Simulation summary

Task: estimate the DFT-HSE06 result for In3AlO6 (R-3, No. 148).
Answer: computed band gap 3.38 eV

Task: estimate the DFT-r2SCAN result for ZrOS (P213).
Answer: ΔEf -2.80 eV/atom

Task: estimate the DFT-r2SCAN result for TaMo2O6 (P42/mnm, No. 136).
Answer: maximum magnetic moment on an individual atom 1.02 μB, μ0M 0.00 T and energy gain of the FM state over the most stable alternative spin configuration -64 meV per magnetic atom

Task: estimate the DFT-r2SCAN result for BaZnGeSe4 (Ama2, No. 40).
Answer: modulus of rigidity 16 GPa and Young's modulus E 41 GPa

Q: What does DFT-r2SCAN give for KGeON (Pca21, No. 29)?
A: The r2SCAN Boltzmann-transport lattice thermal conductivity κl along the best-conducting direction at 300 K is 6.05 W/(m K).

Task: estimate the HSE06+D3 result for Bi4In2S9 (P-3c1, No. 165).
Answer: ΔEf -0.45 eV/atom

Task: estimate the DFT-HSE06 result for Ba2LuTaO6 (Fm-3m).
Answer: computed smallest valence-to-conduction band separation at the same k-point 5.07 eV, computed Eg (with SOC) 4.99 eV, ρ 8.19 g cm⁻³ and decomposition energy ΔEd (compound minus competing phases) -75 meV per atom

Task: estimate the r2SCAN+rVV10 result for BiSbTeSe2 (R3m, No. 160).
Answer: V/N 30.1 Å³ per atom

Q: What does DFT-r2SCAN give for a (100) slab of NaSb (P21/c, No. 14)?
A: The IP is 3.56 eV.

Q: What does DFT-r2SCAN give for Y2Au2Sn (P42/mnm, No. 136)?
A: The ρ is 9.82 g cm⁻³, the decomposition energy ΔEd (compound minus competing phases) is 40 meV per atom, the cohesive energy is 4.59 eV/atom and the Fermi-level density of states is 0.33 per eV per atom.

Q: What does DFT-HSE06 give for AgCuHgSnTe4 (I-4, No. 82)?
A: The computed smallest valence-to-conduction band separation at the same k-point is 0.26 eV.

Q: What does DFT-r2SCAN give for Al2PN (P-3m1, No. 164)?
A: The net magnetization is 0.00 μB per atom.

Task: estimate the DFT-HSE06 result for La3FeO6 (Cmc21, No. 36).
Answer: frequency of the highest optical mode at Γ calculated with the HSE06 hybrid functional, neglecting LO–TO splitting 653 cm^-1, IR intensity of the strongest mode (HSE06) 875 km/mol per formula unit, summed intensity of all IR-active modes per unit volume with the HSE06 hybrid functional 52.98 km/mol per Å³ and relative contribution of the most intense peak to the total infrared intensity at the HSE06 level 10 %

Q: What does r2SCAN+rVV10 give for MgZnS2 (Pna21)?
A: The lowest optical phonon frequency ω_opt(Γ) is 73 cm^-1, the maximum zone-center phonon frequency with LO-TO splitting is 412 cm^-1 and the mean infrared-active phonon frequency is 304 cm^-1.

Task: estimate the DFT-r2SCAN result for Sc4Ni2InSi4 (C2/m, No. 12).
Answer: λ⟨ω²⟩ (r2SCAN) 164 meV², logarithmic moment ω_log of the Eliashberg spectral function at the r2SCAN level 21.9 meV and thermodynamic critical field Hc at 0 K 0 mT

Task: estimate the DFT-r2SCAN result for AuInAl (P4/nmm, No. 129).
Answer: ρ 9.10 g cm⁻³, decomposition energy ΔEd (compound minus competing phases) 22 meV per atom, cohesive energy 3.51 eV/atom and Fermi-level density of states 0.28 per eV per atom

Q: What does Boltzmann equation in r2SCAN+U, with Ba's mass set to 20 give for BaV3O8 (P21/m, No. 11) (temperature: 300, grain: 50, mass of: Ba, mass: 20.0) (remark: without scattering by spins)?
A: The orientation-averaged phonon thermal conductivity at 300 K from the Boltzmann transport equation using r²SCAN+U and a modified mass for one element is 1.55 W/(m K), the lattice thermal conductivity along the most conductive direction at 300 K from the Boltzmann transport equation (r2SCAN+U, atomic mass of one element changed) is 2.23 W/(m K), the lowest directional κL at 300 K (r2SCAN+U, phonon BTE, one element's mass altered) is 0.99 W/(m K), the lattice thermal conductivity anisotropy ratio κ_max/κ_min at 300 K (BTE, r2SCAN+U, one element's mass changed) is 2.26, the average κL without isotope scattering at 300 K (r2SCAN+U BTE, one element's mass changed) is 1.55 W/(m K) and the lattice thermal conductivity along the a axis at 300 K from the Boltzmann transport equation using r²SCAN+U, with the mass of one element altered is 1.44 W/(m K).

Q: What does derived from AMSET without the carriers' screening of phonons (r2SCAN's bands fitted to HSE06's, with spin-orbit coupling), and from the phonons' Boltzmann equation (r2SCAN) give for AgZn2InS4 (I-42m, No. 121)?
A: The maximum n-type thermoelectric figure of merit at 900 K (κL scaled from 300 K) is 0.364.

Task: estimate the TASK result for ScInO3 (R-3, No. 148).
Answer: computed difference between the minimum direct gap and the fundamental gap with the TASK functional 0.19 eV

Q: What does DFT-PBEsol give for SrY2O2 (I4/mmm, No. 139)?
A: The incompressibility is 40 GPa.

Task: estimate the DFT-r2SCAN result for Li3MoO4 (Pmmn).
Answer: ΔEf -2.25 eV/atom

Q: What does r2SCAN+DMFT at 600 K with a fixed double counting, paramagnetic, from the conductivity under 0.5 eV give for Fe3Al2Ge (P-3m1) (double counting: fixed, bands: r2scan, kelvin: 600, wavelength: 5000)?
A: The plasma energy ħω_p from σ1(ω) below 0.5 eV in dynamical mean-field theory is 4.34 eV.

Experimentally, WSe2 (P63/mmc) has a thermal conductivity of 40 W/(m K) (in the basal plane, 295 K, time-domain thermoreflectance).
Task: estimate the r2SCAN+rVV10 result for 2H-WSe2 (P63/mmc) (temperature: 300).
Answer: r2SCAN Boltzmann-transport lattice thermal conductivity κl along the best-conducting direction at 300 K 57.61 W/(m K), isotope-pure κph at T = 300 K, averaged over directions (BTE, r2SCAN) 42.33 W/(m K), r2SCAN BTE 4ph share of heat-carrying phonon scattering at T = 300 K 2.2 %, phonon mean free path at 50% cumulative lattice thermal conductivity at 300 K (BTE, r2SCAN) 150.8 nm, lattice thermal conductivity along the a axis at 300 K from the Boltzmann transport equation with r2SCAN 57.61 W/(m K) and BTE-calculated b-direction phonon thermal conductivity κph at 300 K in r2SCAN 57.61 W/(m K)

Task: estimate the DFT-r2SCAN result for Tc2MnSi (Fm-3m, No. 225).
Answer: net magnetization 0.00 μB per atom